Calculated properties

crystal, space group, case, theory, remark, result, lab value
MgIn8, -, "(001) film, about 10 Å thick, with Ga for the outermost In", GAM, doubtful, D(E) averaged from about 0.2 eV below to about 0.2 eV above EF 0.284 states/eV per atom, -
TaWCN, P-6m2, -, optB88-vdW, -, D(E) averaged from about 0.2 eV below to about 0.2 eV above EF 0.173 states/eV per atom, -
CoPt2Ni, R-3m, -, r2SCAN meta-GGA, -, D(E) averaged from about 0.2 eV below to about 0.2 eV above EF 0.806 states/eV per atom; mean Fermi speed 4.269 10⁵ m/s; spin polarisation near the Fermi level -57.20 %; max. atomic spin moment ms 2.071 μ_B, -
Sn2Cu2Pd, P-6m2, "(11-20)-oriented surface, 6.6 Å thin film", HSE06 hybrid DFT, -, D(E) averaged from about 0.2 eV below to about 0.2 eV above EF 0.347 states/eV per atom, -
Zn2MgSr, R-3m, "(11-20)-oriented surface, 9.2 Å thin film", TASK, -, D(E) averaged from about 0.2 eV below to about 0.2 eV above EF 0.469 states/eV per atom, -
AlBa2, P-62m, -, HSE03, -, D(E) averaged from about 0.2 eV below to about 0.2 eV above EF 1.081 states/eV per atom, -
Cu2UP2, P-3m1, -, r2SCAN meta-GGA, -, D(E) averaged from about 0.2 eV below to about 0.2 eV above EF 0.352 states/eV per atom; spin polarisation near the Fermi level 85.83 %; max. atomic spin moment ms 1.943 μ_B, ordered moment = 2 μB (for U)
AgNiMg2, Fm-3m, "(110)-oriented surface, 11.1 Å thin film", r2SCAN meta-GGA, -, D(E) averaged from about 0.2 eV below to about 0.2 eV above EF 0.430 states/eV per atom, -
NiAgCu4, P-3m1, -, vdW-DF-C09, -, D(E) averaged from about 0.2 eV below to about 0.2 eV above EF 0.464 states/eV per atom; spin polarisation near the Fermi level -10.83 %; max. atomic spin moment ms 0.190 μ_B, -
PdMgCa, Pnma, "(001)-oriented surface, 12.6 Å thin film", DFT (PBEsol), -, D(E) averaged from about 0.2 eV below to about 0.2 eV above EF 0.416 states/eV per atom, -
NbTa4, I4/m, "(001)-oriented surface, 9.8 Å thin film", HSE06 hybrid DFT, -, D(E) averaged from about 0.2 eV below to about 0.2 eV above EF 0.623 states/eV per atom, -
CoIr3, P-6m2, "(11-20)-oriented surface, 4.0 Å thin film", HSE06 hybrid DFT, -, D(E) averaged from about 0.2 eV below to about 0.2 eV above EF 0.435 states/eV per atom; spin polarisation near the Fermi level -23.21 %; max. atomic spin moment ms 2.428 μ_B, -
Nb2ZrC2, -, "(100) film, film thickness ~10 Å, plane indexed on the ordered lattice, B replacing the outermost C atoms", DFT (PBEsol), -, D(E) averaged from about 0.2 eV below to about 0.2 eV above EF 0.590 states/eV per atom, -
ZnNi2Mo, -, "(110) film, thickness ≈ 7 Å, W substituted for the outermost Mo", vdW-DF-cx, -, D(E) averaged from about 0.2 eV below to about 0.2 eV above EF 0.689 states/eV per atom, -
Ni4CaBaGe2, P-6m2, -, r2SCAN meta-GGA, -, D(E) averaged from about 0.2 eV below to about 0.2 eV above EF 0.644 states/eV per atom, -
Zr4Hf2Sc, R-3m, "(0001)-oriented surface, 17.9 Å thin film", r2SCAN meta-GGA, -, D(E) averaged from about 0.2 eV below to about 0.2 eV above EF 1.088 states/eV per atom, -
In2Pd2Sc, P-3m1, "(0001)-oriented surface, 10.9 Å thin film", BEEF-vdW, -, D(E) averaged from about 0.2 eV below to about 0.2 eV above EF 0.400 states/eV per atom, -
ZnW4Ta5, P4/mmm, -, DFT (PBEsol), -, D(E) averaged from about 0.2 eV below to about 0.2 eV above EF 0.670 states/eV per atom; G_Hill 78.28 GPa; Hill-averaged Young's modulus 211.7 GPa; elastic modulus C11 341.5 GPa; elastic modulus C12 207.9 GPa; elastic modulus C13 176.8 GPa, -
CuZn2Al, Pmmn, "(100) surface, 8.6 Å film", HISS, doubtful, D(E) averaged from about 0.2 eV below to about 0.2 eV above EF 0.204 states/eV per atom, -
VTi2Si3, Amm2, "(010)-oriented surface, 3.7 Å thin film", DFT-LDA, -, D(E) averaged from about 0.2 eV below to about 0.2 eV above EF 1.171 states/eV per atom; max. atomic spin moment ms 0.000 μ_B, -
Au3Pt, I4/mmm, "(100)-oriented surface, 6.2 Å thin film", DFT (PBEsol), -, D(E) averaged from about 0.2 eV below to about 0.2 eV above EF 0.469 states/eV per atom, -
RuSrGe3, I4mm, -, WC, -, D(E) averaged from about 0.2 eV below to about 0.2 eV above EF 0.572 states/eV per atom, -
AlCo3Sc2, -, "(10-10) film, film thickness ~9 Å, plane indexed on the ordered lattice, Fe replacing the outermost Co atoms", HSE12s, -, D(E) averaged from about 0.2 eV below to about 0.2 eV above EF 0.351 states/eV per atom; spin polarisation near the Fermi level 28.78 %; max. atomic spin moment ms 3.288 μ_B, -
Zn8Hf, I4/mmm, "(100)-oriented surface, 8.3 Å thin film", r2SCAN meta-GGA, -, D(E) averaged from about 0.2 eV below to about 0.2 eV above EF 0.363 states/eV per atom, -